Computed values

Interstitial H in Zn2SiO4 in R-3 was studied in derived from HSE06, and from the study of a defect (r2SCAN, against HSE06's band edges), where its E<sub>form</sub>(H⁺) at the H donor level equals 2.01 eV.
Within HSE06 hybrid DFT, tetragonal CdAl<sub>2</sub>SiAs<sub>4</sub> in I-4 is found to have a calculated band gap of 1.63 eV.
orthorhombic Rb<sub>3</sub>NbTeS<sub>3</sub> in Pnma was studied in DD-RSH-CAM with spin-orbit coupling, where its calculated excess of the smallest direct bandgap over the fundamental bandgap at the DD-RSH-CAM level equals 0.02 eV.
Within r2SCAN+rVV10, Mg3Sb2 in P-3m1 (no spin) is found to have a calculated band gap of 0.56 eV. Experiment gives Mg3Sb2 (hexagonal, P-3m1) a band gap of 0.82 eV.
The (111) surface of V6GeSi in Pm-3 was studied in r2SCAN meta-GGA, where its surface energy γ equals 2.47 J/m2.
Within r2SCAN meta-GGA, rhombohedral NbRh<sub>3</sub>Pd<sub>2</sub> in R3m is found to have a shear modulus of 104 GPa and a Young's modulus (Y) of 272 GPa.
tetragonal PbSiO<sub>4</sub> in I4<sub>1</sub>/amd was studied in r2SCAN+rVV10, where its theoretical density equals 7.17 g/cm^3, its decomposition energy (negative if stable) equals 117 meV/atom and its cohesive energy per atom equals 5.11 eV atom⁻¹.
trigonal Cs<sub>2</sub>NaFe<sub>2</sub>Co<sub>10</sub>As<sub>36</sub> in P-3 was studied in r2SCAN meta-GGA, where its theoretical density equals 7.06 g/cm^3, its decomposition energy (negative if stable) equals 74 meV/atom, its cohesive energy per atom equals 3.43 eV atom⁻¹ and its electronic DOS g(E<sub>F</sub>) equals 0.23 per eV per atom.
Within r2SCAN+rVV10, monoclinic BaLu<sub>2</sub>Hf<sub>4</sub>S<sub>12</sub> in C2/m is found to have a theoretical density of 5.11 g/cm^3, a decomposition energy (negative if stable) of 33 meV/atom and a cohesive energy per atom of 5.96 eV atom⁻¹.
Within HSE06 hybrid DFT, trigonal Mg<sub>2</sub>Sc<sub>2</sub>Sn<sub>2</sub>O<sub>9</sub> in P-3 is found to have a net magnetic moment μ of 0.00 μB per atom.
Within r2SCAN meta-GGA, the (121) surface of BaGdO2F in Imma is found to have a surface energy γ of 0.76 J/m2.
cubic SrPd<sub>3</sub>Se<sub>4</sub> in Pm-3n was studied in r2SCAN meta-GGA, where its net magnetic moment μ equals 0.00 μB per atom.
A neutral vacant tin site in triclinic K<sub>18</sub>Ni<sub>10</sub>Sn<sub>11</sub>O<sub>40</sub> in P1 was studied in r2SCAN+U, where its total magnetic moment difference (cell with one vacancy minus perfect cell) equals 0.00 μB.
Within r2SCAN meta-GGA, AgMg2InS4 in Cm is found to have a shear modulus of 17 GPa and a Young's modulus (Y) of 47 GPa.
Mg2FeTa2O8 in C2/c was studied in r2SCAN+U, where its theoretical density equals 6.74 g/cm^3 and its decomposition energy (negative if stable) equals 12 meV/atom.
Mo5N3 in P63/mmc was studied in r2SCAN meta-GGA, where its shear modulus equals 110 GPa and its Young's modulus (Y) equals 298 GPa.
Within DFT (PBEsol), copper in an interstitial position in AlB2-type UB<sub>2</sub> (remark: with one B atom pushed out of its site) is found to have a single-atom copper binding energy in the host of -5.81 eV and a ΔV<sub>rel</sub>(Cu_i) of 16.8 Å^3.
tetragonal Sr<sub>2</sub>Nb<sub>6</sub>OF<sub>16</sub> in I4/m was studied in r2SCAN meta-GGA, where its ΔE<sub>f</sub> equals -3.13 eV atom⁻¹.
Within r2SCAN+rVV10, hexagonal Gd<sub>2</sub>O<sub>3</sub> in P6<sub>3</sub>mc is found to have a V/N of 14.1 Å³ per atom. When Gd2O3 (Ia-3) is measured, the volume is 15.70 Å³/atom (diffraction).
the orthorhombic SbSBr(101) surface in Pnma was studied in r2SCAN+rVV10, where its surface energy γ equals 0.20 J/m2.
Within r2SCAN meta-GGA, monoclinic Hf<sub>7</sub>TeO<sub>16</sub> in C2 is found to have a shear modulus of 66 GPa and a Young's modulus (Y) of 160 GPa.
Within HSE06 hybrid DFT, orthorhombic K<sub>2</sub>TeO<sub>4</sub> in Pbcn is found to have a calculated band gap of 4.05 eV.
Within HSE06 hybrid DFT, monoclinic ReBr<sub>3</sub> in P2<sub>1</sub>/m is found to have a calculated smallest valence-to-conduction band separation at the same k-point of 1.53 eV and a calculated E<sub>g</sub> (with SOC) of 1.51 eV.
monoclinic Fe<sub>5</sub>O<sub>7</sub> in Cm was studied in r2SCAN+U, where its maximum local magnetic moment equals 3.92 μB, its magnetisation μ<sub>0M</sub> equals 0.40 T and its energy of the lowest non-ferromagnetic order relative to the ferromagnetic state equals -116 meV per magnetic atom.
hexagonal HfPtGe in P6<sub>3</sub>mc was studied in r2SCAN meta-GGA, where its bulk modulus B equals 160 GPa.
Within r2SCAN meta-GGA, the tetragonal Rb<sub>2</sub>CuSbSe<sub>4</sub>(001) surface in I-4 is found to have a surface energy γ of 0.28 J/m2.
Within r2SCAN+U, YNi2Ge2 in I4/mmm is found to have a shear modulus of 55 GPa and a Young's modulus (Y) of 145 GPa.
Within r2SCAN meta-GGA, the tetragonal Sc<sub>2</sub>GaTe(001) surface in I4<sub>1</sub>/amd is found to have a workfunction of 3.81 eV.
hexagonal Al<sub>3</sub>TaN<sub>4</sub> in P6<sub>3</sub>/mmc was studied in r2SCAN meta-GGA, where its theoretical density equals 7.47 g/cm^3, its decomposition energy (negative if stable) equals 141 meV/atom and its cohesive energy per atom equals 6.16 eV atom⁻¹.
Within r2SCAN+rVV10, Ba7Rh2Bi in Cmc21 (remark: the magnetic order is undecided) is found to have a net magnetic moment μ of 0.04 μB per atom.
the monoclinic Hf<sub>3</sub>Zr<sub>3</sub>O<sub>10</sub>Se<sub>2</sub>(010) surface in Pc was studied in r2SCAN+rVV10, where its surface energy γ equals 1.60 J/m2.
Within r2SCAN meta-GGA, hexagonal Ge<sub>2</sub>MoN<sub>4</sub> in P6<sub>3</sub>/mmc is found to have a bulk modulus B of 99 GPa.